First-principles data

K4MnCl6 (space group Im-3m), S substituting for Cl, 1 in 18 / PBEsol / substitution energy: 2.0 eV
UPd₂Al₃ (space group P6/mmm) / PBEsol (remark: not the ground state) / lattice constant a: 5.312 Å / lattice constant c: 4.187 Å [observed: a = 5.365, c = 4.184 Å]